Zn3Te2I2 in Fmm2 by r2SCAN+rVV10 → density 5.34 g/cm³, energy above competing phases 80 meV/atom, cohesive energy 2.37 eV/atom
Cs₂PdO₂ in Immm, #71 by r2SCAN+rVV10 → shear modulus 27 GPa, Young's modulus 72 GPa
LiMn₂P₂ in P4̄m2, #115 by r²SCAN → formation energy -0.5 eV/atom
Rb₂BiCuCl₆ in I4/m, #87 by HSEsol → volume 27 Å³/atom
LiSrCaFeN₂ in P4₂/m, #84 by a test of r2SCAN's magnetic order (no splitting calculated) → mean altermagnetic splitting in HSE06 0.000 eV
TaO2Br2 in P-1 by r2SCAN+rVV10 → formation energy -2.0 eV/atom
He₂MoS₂ in P3m1, #156 by r2SCAN+rVV10 → computed band gap 1.8 eV
TiFeSb in F-43m, no spin by r2SCAN+rVV10 → volume 17 Å³/atom
AlPO₄ in Cc, #9 by DD-r2SCANH → excess of the least direct gap over the band gap by DD-r2SCANH 0.00 eV
CsBe4P3 in P4/mmm by r²SCAN → formation energy -0.5 eV/atom
half-Heusler HfRhBi by HSE06 → computed band gap 0.8 eV
CuMn₂O₄ in C2/m, #12 by r²SCAN → computed band gap 0.0 eV
gammaII-Li₂FeSiO₄ by r2SCAN+U → net magnetic moment 0.0 μB/atom
MgAl₂Se₄ in P3m1, #156 by HSEsol → computed band gap 0.3 eV
3R-AgFeO₂ by r²SCAN → volume 12 Å³/atom; vs experiment: volume = 12.39 Å³/atom (diffraction)
Ba₂Al₄GeSi₃ in P4mm, #99 by r²SCAN → formation energy -0.4 eV/atom
KEuFe₄As₄ in P4/mmm, #123 by r²SCAN → bulk modulus 41 GPa
KY₂CuS₄ in Cmcm, #63 by r2SCAN+rVV10 → energy to give off solid S 1.33 eV per S atom, mass that the first step gives off as S 3.9 %
Co₃(BO₃)₂ in C2, #5 by r2SCAN+U → net magnetic moment 0.0 μB/atom
LiGd₂MoO₆ in P1̄, #2, element: Li by r²SCAN → mean binding energy of Li in the voids 1.09 eV per atom, mean voltage on filling with Li 1.09 V, swelling on filling with Li 1.9 %, energy above rivals once filled with Li 74 meV per atom, largest strain on filling it with Li 5.8 %
Lu₆FeBi₂ in P6̄2m, #189 by r²SCAN → largest atomic moment 2.43 μB, magnetisation 0.05 T, size of the spin polarisation at Fermi level 58 %, lead of parallel spins over the best other order 25 meV per magnetic atom
SrReO₃ in R3̄c, #167 by r²SCAN → density 8.55 g/cm³, cohesive energy 5.88 eV/atom
Ruddlesden-Popper Sr₂FeO₄, transition: Curie by PBE force theorem → Curie-Weiss temperature by the force theorem 834 K, magnon bandwidth by the force theorem 273 meV
CoTi₃S₆ in R3̄, #148 by r²SCAN (remark: the magnetic order is undecided) → largest atomic moment 1.78 μB, magnetisation 0.00 T, size of the spin polarisation at Fermi level 0.0 %, lead of parallel spins over the best other order -2 meV per magnetic atom; vs experiment: CoTi3S6 (phase not stated): saturation moment per atom = 0.05 μB (saturation moment, per intercalated metal atom)
A-type Yb₂O₃ by GGA-PBEsol → energy to lift an f electron into the empty bands, in the Hubbard-I limit 7.2 eV
NaBiFe₂O₅ in P4/mmm, #123 by r2SCAN+rVV10 → largest atomic moment 3.52 μB, magnetisation 0.00 T, lead of parallel spins over the best other order -436.4 meV per magnetic atom
GdZnSi in P63/mmc by r²SCAN → density 6.95 g/cm³, energy above competing phases -36 meV/atom, cohesive energy 4.07 eV/atom, states at Fermi level 0.50 per eV per atom
TbNiSb₂ in P4/nmm, #129 by r²SCAN → density 8.59 g/cm³, energy above competing phases 61 meV/atom, states at Fermi level 0.57 per eV per atom
W₃TeSe₅ in Cmc2₁, #36 by r2SCAN+rVV10 → formation energy -0.5 eV/atom
GdMg₃ in Fm3̄m, #225 by GGA-PBE → formation energy -0.1 eV/atom
Rb₂TiTaTe₆ in P3̄m1, #164 by r²SCAN → formation energy -0.8 eV/atom
SnSe₉ in C2, #5 by GGA-PBE → volume 28 Å³/atom